DFT results

Calculations on GeHfO3 in R3m with QSGW yield a calculated smallest direct gap of 6.049 eV.

Calculations on C22H10Cl4N2 in P-1 (at 1.5 GPa) with HSE06+D3 yield a calculated smallest direct gap of 2.064 eV.

Calculations on cinnabar (mercury sulfide) in P3221 (+3% shear strain between [1-100] and [11-20]) with HSE06+D3 yield a calculated smallest direct gap of 2.603 eV, a hole mass (harmonic mean over directions) of 1.026 m_e, an energy relative to the unstrained cell of 0.730 meV/atom and a shear stress of 0.300 GPa. In experiments on unstrained HgS (red HgS, P3121), the band gap is 2.1 eV.

Calculations on Mg2ZnBN3 in P63/mmc with optB88-vdW yield a calculated smallest direct gap of 1.034 eV.

Calculations on Ge2SnSiO8 in Pmmm with optB86b-vdW yield a calculated smallest direct gap of 1.724 eV.

With DFT (PBEsol), we obtain for Ca6MoWO12 in R-3 a calculated smallest direct gap of 2.818 eV.

With DFT-LDA, we obtain for HgZnTe2 in P3m1 (remark: doubtful: the gap is so narrow that the bands may be crossed or inverted) a calculated smallest direct gap of 0.063 eV.

With HSE06@PBE, we obtain for Hf3ZrO8 in P-4m2 (-2% biaxial strain in the (110) plane) a calculated smallest direct gap of 6.302 eV.

Calculations on VS2 in Pa-3 (spins up-up-down-down) with sX-LDA yield a calculated smallest direct gap of 2.378 eV, a largest spin moment on one atom of 2.633 μB and an energy relative to the parallel start of 93.19 meV per V atom.

Calculations on SbIn3S4Te2 in Cm with M08-HX yield a calculated smallest direct gap of 4.509 eV.

With DFT-LDA, we obtain for Cd5Hg2STe6 in Cm (-2.4% biaxial strain in the (001) plane) (remark: doubtful: the gap is so narrow that the bands may be crossed or inverted) a calculated smallest direct gap of 0.052 eV.

Calculations on Al5Ga3As8 in Pmm2 with HSE06 hybrid DFT yield a calculated smallest direct gap of 1.933 eV.

Calculations on tetradymite-type Sb2SeTe2 (+5.4% shear strain between [1-100] and [0001]) with r2SCAN+D4 (remark: doubtful: the gap is so narrow that the bands may be crossed or inverted) yield a calculated smallest direct gap of 0.118 eV. In experiments on unstrained Sb2SeTe2 (R-3m), the band gap is 0.34 eV (296 K, optical transmission).

Calculations on Ba2SnTe3 in C2/c (+0.75% biaxial strain in the (001) plane) with GLLB-SC yield a calculated smallest direct gap of 2.982 eV.

Calculations on HgN2 in C2/m with HSE06 hybrid DFT yield a calculated smallest direct gap of 1.512 eV.

With HSE06+D3, we obtain for CI4 in Fdd2 a calculated smallest direct gap of 2.492 eV and a hole mass (harmonic mean over directions) of 1.836 m_e.

With DFT-LDA, we obtain for Al3GaSe6 in Cm (-1.5% biaxial strain in the (001) plane) a calculated smallest direct gap of 1.703 eV.

Calculations on CsAlTe2 in Ama2 with HSE06 hybrid DFT yield a calculated smallest direct gap of 3.075 eV.

Calculations on HgZn4S2Te3 in Cm (-0.75% biaxial strain in the (001) plane) with DFT-LDA yield a calculated smallest direct gap of 0.397 eV.

With HSE06 hybrid DFT, we obtain for BaYAlO4 in Imma (on the lattice of BaScAlO4) a calculated smallest direct gap of 4.347 eV.

With r2SCAN-L, we obtain for Li2TiCl6 in P-31m (on the lattice of Li2TiBr6) a calculated smallest direct gap of 2.400 eV.

With r2SCAN+D3(BJ), we obtain for Al2Se3S2 in Cm (-2% uniaxial strain along [010]) a calculated smallest direct gap of 2.262 eV.

Calculations on C5H6N2O5 in P-1 with r2SCAN+D3(BJ)-ATM yield a calculated smallest direct gap of 2.929 eV.

With r2SCAN meta-GGA, we obtain for InGa3Al3As7 in R3m a calculated smallest direct gap of 0.850 eV.

With r2SCAN meta-GGA, we obtain for Lu3NbO7 in Pnma a calculated smallest direct gap of 3.243 eV. In the lab, Lu3NbO7 (alloy, Fm-3m) shows a band gap of 3.8 eV (absorption edge in optical transmission).

Calculations on calcium pyrosulfate (CaS2O7) in P-1 with r2SCAN meta-GGA yield a calculated smallest direct gap of 6.454 eV.

Calculations on indium(III) sulfide (In2S3) in R-3c (+0.75% uniaxial strain along [0001]) with r2SCANh yield a calculated smallest direct gap of 1.823 eV. In experiments on unstrained In2S3 (β, I41/amd), the smallest direct gap is 2.03 eV (300 K, optical).

With DFT (PBEsol), we obtain for Pb7Se5Te2 in R3m a calculated smallest direct gap of 0.898 eV.

With GW (G₀W₀@PBE), we obtain for SrCd2As2 in P-3m1 a calculated smallest direct gap of 0.613 eV.

Calculations on HfOI2 in R3m (at 0.5 GPa) with r2SCAN meta-GGA yield a calculated smallest direct gap of 1.364 eV.

With GW (G₀W₀@PBEsol), we obtain for CuAu-type InGaP2 (-2.4% biaxial strain in the (001) plane) a calculated smallest direct gap of 1.702 eV. In experiments on unstrained InGaP2 (alloy, F-43m), the band gap is 1.9 eV (295 K).

Calculations on Si6CSn4Ge in P1 (-1% biaxial strain in the (010) plane) with HSE06 hybrid DFT yield a calculated smallest direct gap of 0.341 eV.